Simulation summary

K2 Mg1 S5 Sc2 (R3m) | DFT-HSE06 | theoretical band gap Eg: 2.43 eV
B3 Na1 O5 (Cc) | DFT-r2SCAN | shear modulus G: 26 GPa | Young's modulus (Y): 68 GPa
Mn1 Os1 (Pm3̄m) | DFT-r2SCAN | volumetric mass density: 15.13 g/cm^3 | cohesive energy: 5.73 eV per atom | total DOS at the Fermi energy: 0.436 per eV per atom
SrCaPb (Pnma) | DFT-HSE06 | theoretical direct band gap: 0.64 eV
Sc5 Si4 Zr1 (P4/m) | DFT-PBE | volumetric mass density: 3.70 g/cm^3 | formation energy with respect to competing phases: 75 meV atom⁻¹ | cohesive energy: 5.23 eV per atom | total DOS at the Fermi energy: 1.03 per eV per atom
Co1 Ni2 Si1 (I4/mmm) | DFT-r2SCAN | largest atomic magnetic moment: 1.59 Bohr magnetons | magnitude of the spin polarisation P at the Fermi energy: 10 %
chalcopyrite CuFeS₂ | DFT-r2SCAN | largest atomic magnetic moment: 3.36 Bohr magnetons | saturation magnetisation μ_0M_s: 0.00 T | ferromagnetic stabilization energy relative to the lowest competing magnetic order: -392 meV per magnetic atom; vs lab value: ordered moment 3.23 μB (chalcopyrite, tetragonal, for Fe, 300 K, powder neutron diffraction)
Cl6 Mn2 V1 (P3̄1m) | r²SCAN+U+rVV10 | volumetric mass density: 3.21 g/cm^3 | formation energy with respect to competing phases: 36 meV atom⁻¹
La1 Li1 O4 V1 (P4/nmm) | r²SCAN+U | volumetric mass density: 5.31 g/cm^3 | formation energy with respect to competing phases: 69 meV atom⁻¹
B1 Re3 Si2 Ta3 (P6̄2m) | DFT-r2SCAN | volumetric mass density: 15.50 g/cm^3 | formation energy with respect to competing phases: -30 meV atom⁻¹ | cohesive energy: 7.50 eV per atom | total DOS at the Fermi energy: 0.39 per eV per atom
SiBr2F2 (Fdd2) | rev-vdW-DF2 | V/N: 26.4 Å^3/atom
CsRbO (Imma) | DFT-r2SCAN | theoretical direct band gap: 0.78 eV
O6 Pb2 Ti1 Zr1 (R3) | r²SCAN+rVV10 | magnetization M: 0.00 μ_B/atom
YRh2Al3 (P6/mmm) | DFT-r2SCAN | volumetric mass density: 6.13 g/cm^3 | formation energy with respect to competing phases: 54 meV atom⁻¹ | cohesive energy: 5.23 eV per atom | total DOS at the Fermi energy: 0.62 per eV per atom
B3 Na2 O1 (I4/mmm) | r²SCAN+rVV10 | formation energy: -0.87 eV per atom
K10I9 (C2/m) | r²SCAN+rVV10 | largest atomic magnetic moment: 0.02 Bohr magnetons
ordered Cs₀.₅Li₀.₅Br (P4/nmm) | DFT-HSE06 | theoretical band gap Eg: 5.30 eV
CsNa2FeF6 (R-3) | r²SCAN+U | V/N: 16.4 Å^3/atom
Bi2 S1 Se2 (Pnma) | DFT-HSE06 | theoretical band gap Eg: 1.71 eV
Bi1 Cu1 Se5 Sn3 (P3m1) | DFT-r2SCAN | V/N: 26.3 Å^3/atom
SrCaCuH6 (P63mc) | DFT-PBEsol | volumetric mass density: 3.61 g/cm^3 | total DOS at the Fermi energy: 0.31 per eV per atom
C2 U1 V1 (Pnma) | r²SCAN+rVV10 | formation energy: -0.49 eV per atom
rock-salt TiC | the RPA on formation and cohesion (on PBE's orbitals) | RPA-calculated E_form: -0.92 eV per atom | RPA cohesive energy: 6.63 eV per atom; vs lab value: formation enthalpy -44.1 kcal/mol, or -0.956 eV/atom (298 K, composition TiC0.996, corrected with newer TiO2 formation heat, combustion calorimetry), cohesive energy 7.15 eV per atom (NaCl type)
Ag2 As2 Ba1 (I4/mmm) | DFT-r2SCAN | magnetization M: 0.00 μ_B/atom
Cu1 Rb1 S4 W1 (I4̄) | DFT-r2SCAN | theoretical direct band gap: 2.20 eV
Li2 O4 Ti1 Zn1 (C222₁) | DFT-r2SCAN | V/N: 11.6 Å^3/atom
CoFeF6 (C2/m) | r²SCAN+U | largest atomic magnetic moment: 4.06 Bohr magnetons | saturation magnetisation μ_0M_s: 0.00 T | ferromagnetic stabilization energy relative to the lowest competing magnetic order: -158 meV per magnetic atom
Ni3Cm4O9 (C2/m) | DFT-r2SCAN | formation energy: -2.46 eV per atom
Ba3 Mo1 O6 (P2₁/c) | DFT-HSE06 | theoretical band gap Eg: 3.52 eV
Br2 Mn1 (P3̄m1) | DFT-HSE06 | redshift of the HSE06 gap Eg upon FM alignment of the moments: 0.09 eV | HSE06 electronic gap with all magnetic moments aligned parallel: 4.02 eV
La2VMoO6 (P21/c) | r²SCAN+U | magnetization M: 0.00 μ_B/atom
Cl3 Cr1 Tl1 (C2/c) | r²SCAN+U | V/N: 25.0 Å^3/atom